DFT results

[GGA-PBEsol] MgMoRh2 in P4/mmm: bulk modulus B = 180 GPa
[GGA-PBEsol] Zn3MgSe2Te2 in Amm2, No. 38: bulk modulus B = 52 GPa
[GGA-PBEsol] FeSi in Pm-3m, at 3 GPa: bulk modulus B = 274 GPa [measured: FeSi (Pm-3m): bulk modulus = 225 GPa (powder, experimental equation of state to 67 GPa)]
[rVV10] Hf2PtS2Se4 in P3m1: bulk modulus B = 40 GPa
[SOGGA] NbTaAsP in Pc, No. 7: bulk modulus B = 203 GPa
[PET-MAD-S 1.6 (machine-learned potential)] Hf2BaAs2 in I4/mmm, No. 139: bulk modulus B = 61 GPa
[SevenNet-l3i5 (machine-learned potential)] Cu4SrBa3Sb4 in C2/m, No. 12: bulk modulus B = 42 GPa
[PBEsol+U] CdBaOS in P6_3mc, No. 186: bulk modulus B = 57 GPa
[SevenNet-0 (machine-learned potential)] SrMgAu2Sn2 in P-3m1: bulk modulus B = 51 GPa
[MACE-MPA-0 (machine-learned potential)] InCsSe2 in I-4m2, No. 119: bulk modulus B = 24 GPa
[GGA-PBEsol] Al7As3Sb4 in R3m: bulk modulus B = 60 GPa
[GGA-PBEsol] LaLiNBr in R3m, No. 160: bulk modulus B = 48 GPa
[SevenNet-l3i5 (machine-learned potential)] Sn2Ge2S3Se in Cm, No. 8 (remark: doubtful: it relaxed to a cell whose proportions differ from the given one's by over 8%): bulk modulus B = 32 GPa
[r²SCAN+D3(BJ)] V3Te2 in I4/mmm: bulk modulus B = 67 GPa
[PET-MAD-S 1.6 (machine-learned potential)] Rh4SrP3 in P4/mmm, No. 123: bulk modulus B = 111 GPa
[GGA-PBEsol] BeKSb in P6_3/mmc, No. 194: bulk modulus B = 33 GPa
[PET-OMat-S (machine-learned potential)] In2Al2P3Bi in Amm2, No. 38: bulk modulus B = 56 GPa
[GGA-PBEsol] Mo3TiTa2 in P4/mmm, No. 123: bulk modulus B = 223 GPa
[GGA-PBEsol] Zn2Ru2YC in P4/mmm, No. 123: bulk modulus B = 177 GPa
[GGA-PBEsol] MoNbHf in Imma, No. 74: bulk modulus B = 182 GPa
[HSE] TiMo2 in Fd-3m: bulk modulus B = 219 GPa
[GGA-PBEsol] Y2K2Se3S in Cm, No. 8 (remark: doubtful: it relaxed to a cell whose proportions differ from the given one's by over 8%): bulk modulus B = 40 GPa
[PET-OMAD-S (machine-learned potential)] TiNbRu6 in P4/mmm: bulk modulus B = 264 GPa
[GFN1-xTB (tight binding)] Ga2Al3NPAs3 in Cm, No. 8: bulk modulus B = 66 GPa